Computed values

Task: estimate the DFT (PBE) result for strontium carbide-I (+3% uniaxial deformation along [001]).
Answer: strain-induced change in total energy 7.079 meV atom⁻¹ and stress along the uniaxial loading direction (positive for tension) 4.157 GPa

Task: estimate the r²SCAN+rVV10 result for Zn2InAlO5 [P63/mmc] (+2% biaxial strain in the (0001) plane).
Answer: calculated VBM–CBM gap 2.05 eV

Q: What does DFT-LDA give for In4Se3S [Pm-3m] (+1.5% uniaxial strain along [111]) (remark: without LO-TO splitting)?
A: The highest Γ-point phonon frequency is 162 cm^-1.

Q: What does HSE06@PBE give for monoclinic Hf2SiN4 [Cc]?
A: The calculated min. direct gap is 3.698 eV.

Task: estimate the DFT (PBEsol) result for monoclinic IrSTe [Cm].
Answer: density 9.714 g/cm³, nearest-neighbor distance averaged over all atoms 2.449 angstrom, lattice constant a 18.69 angstrom, lattice parameter b 3.807 angstrom, c lattice constant 5.077 angstrom and angle β between the conventional lattice vectors a and c 92.22 °

Task: estimate the DFT (PBE) result for Au9Ag2NiIn3 [P3m1].
Answer: calculated VBM–CBM gap 0.00 eV

Q: What does DFT (PBEsol) give for wurtzite GaSb [P63mc] (+1% biaxial strain in the (10-10) plane)?
A: The average volume per atom is 28.9 Å^3/atom.

Task: estimate the DFT-LDA result for tetragonal iron [I4/mmm].
Answer: average volume per atom 10.0 Å^3/atom
In the lab, Fe (Im-3m) shows a volume of 11.73 Å³/atom (diffraction).